DFT results

NiAs-type PtSn (P63/mmc, no. 194), uniaxial [0001] strain of -1.5% by PET-MAD-S 1.6 (machine-learned potential) → volume per atom 20.1 Å³/atom; vs measured: unstrained PtSn (P63/mmc): volume = 19.78 Å³/atom (diffraction)
bcc Fe (Im-3m, no. 229) by EAM (force field) → volume per atom 11.8 Å³/atom; vs measured: volume = 11.64 Å³/atom (10 K, diffraction)
BiSbTe3 (R3m, no. 160), uniaxial [1-100] strain of -0.75% by PET-OMAD-S+D3(BJ) (machine-learned potential) → volume per atom 30.5 Å³/atom
Mg3SeTe2 (C2/m, no. 12) by DFT-LDA → volume per atom 24.0 Å³/atom
Cs2CdSnCl6 (P4/mmm, no. 123) by DFT (PBE) → volume per atom 33.2 Å³/atom
GeBiGaS4 (I-4m2) by PET-MAD-S 1.6 (machine-learned potential) → volume per atom 21.9 Å³/atom
BaCr2Bi2O (P4/mmm, no. 123) by DFT (PBE) → volume per atom 23.9 Å³/atom
TiFe (Pm-3m), +2.4% biaxial strain in the (001) plane by r2SCAN meta-GGA → volume per atom 13.2 Å³/atom; vs measured: unstrained TiFe (Pm-3m): volume = 13.18 Å³/atom (diffraction)
Co2AlBi (P21, no. 4), uniaxial [010] strain of +0.5% by PET-MAD-S 1.6 (machine-learned potential) → volume per atom 14.7 Å³/atom
WRuCuAl (Pmmm, no. 47), at 5 gigapascals by DFT (PBE) → volume per atom 13.9 Å³/atom
body-centered cubic Ag by DFT (PBE) → volume per atom 17.9 Å³/atom; vs measured: Ag (Fm-3m): volume = 17.05 Å³/atom (293 K, diffraction)
InYAl2N4 (P-42m, no. 111) by rev-vdW-DF2 → volume per atom 13.6 Å³/atom
Bi (P4/nmm, no. 129) by r2SCAN meta-GGA (remark: doubtful) → volume per atom 34.5 Å³/atom; vs measured: Bi (R-3m): volume = 35.07 Å³/atom (78 K, diffraction)
Fe3O4 (I41md, no. 109) by DFT (PBEsol) → volume per atom 10.3 Å³/atom; vs measured: Fe3O4 (Fd-3m): volume = 10.60 Å³/atom (298 K, diffraction)
ordered MgS0.5Se0.5 (P-4m2, no. 115) by DFT (PBEsol) → volume per atom 24.3 Å³/atom
Pd3Co3Si2Ge (Pm, no. 6) by DFT (PBEsol) → volume per atom 12.7 Å³/atom